## hexagonal MnCu₃ (space group P6₃/mmc)
DFT (r2SCAN) results
average Bader volume of Mn: 11.2 Å³
average Bader volume of Cu: 12.7 Å³

## Pt4ZnAl3 (space group I4/mmm)
DFT (r2SCAN) results
small-sphere absorption in water over the 400–700 nm range: 17 μm²/μm³
small-sphere absorption in water over the 700–1350 nm range: 7.4 μm²/μm³

## orthorhombic Sr(OH)₂·H₂O (space group Pmc2₁)
r²SCAN + SOC results
spin splitting ΔEVB: 0.00 meV
spin-orbit-induced spin splitting in the conduction band: 0.00 meV

## GdCo4B (space group P6/mmm)
DFT (r2SCAN) results
remark: metallic, and in good metals electrons carry most of the heat
Pugh's ratio B/G: 2.17
longitudinal acoustic velocity: 5.36 km s⁻¹
transverse sound velocity: 2.86 km s⁻¹
average acoustic velocity: 3.20 km s⁻¹
θD: 411 K
amorphous limit of the lattice thermal conductivity: 1.1 W/m-K

## triclinic C₁₄H₂₆CoO₂₀S₂ (space group P1̄)
r²SCAN+U+rVV10 results
effective mass of holes at 15° to the ac-plane normal: 2.6 m0
hole band mass in a direction inclined at 15° to [100]: 9.3 m0

## monoclinic La₃Ag₂Sn₄ (space group C2/m)
DFT (r2SCAN) results
elastic stiffness C46: 0.1 GPa

## InTaO4 (space group Pbcn)
hybrid DFT (HSE06) results
theoretical E_gap: 4.77 eV

## monoclinic Fe₆O₅F₇ (space group C2)
r²SCAN+U shifted to the HSE06 gap results
long-wavelength limit of the optical refractive index n∞: 2.01
electronic contribution to the dielectric constant: 4.04
n(589 nm): 2.08
long-wavelength birefringence: 0.254
optical birefringence at 589 nm: 0.294
direct optical absorption onset E_onset at 1 μm⁻¹: 1.66 eV

## orthorhombic LaYPtAu (space group Amm2)
DFT (r2SCAN) results
La-5d N(EF) per eV per La atom: 0.88
La-4f N(EF) per eV per La atom: 0.10
Y-4d N(EF) per eV per Y atom: 0.77
Pt-5d N(EF) per eV per Pt atom: 0.11
Au-5d N(EF) per eV per Au atom: 0.049

## monoclinic PbSe (lead(II) selenide) (space group Cm)
r²SCAN+rVV10 results
elastic shear modulus: 9.6 GPa
Young's modulus E: 26.2 GPa
Poisson ratio: 0.36
density ρ: 8.00 g/cm^3
bulk modulus of elasticity: 30.4 GPa
universal anisotropy index A^U: 9.3
experiment: PbSe (Fm-3m): shear modulus = 26.2 GPa (isotropic average of measured elastic constants); PbSe (clausthalite, Fm-3m): Young's modulus = 66.9 GPa, density = 8.269 g/cm³ (X-ray); PbSe (cubic, Fm-3m): bulk modulus = 47.7 GPa (from elastic constants); PbSe (rock salt, Fm-3m): Poisson's ratio = 0.29 (ultrasonic sound velocity)

## Sc3Co4P4 (space group Immm)
DFT (r2SCAN) results
remark: metallic, and in good metals electrons carry most of the heat
Pugh's ratio B/G: 1.41
longitudinal acoustic velocity: 7.46 km s⁻¹
transverse sound velocity: 4.51 km s⁻¹
average acoustic velocity: 4.98 km s⁻¹
θD: 629 K
amorphous limit of the lattice thermal conductivity: 1.7 W/m-K

## orthorhombic SrYAgSe₃ (space group Pnma)
r²SCAN+rVV10 results
energy offset between the first and second valence bands: 0.00 eV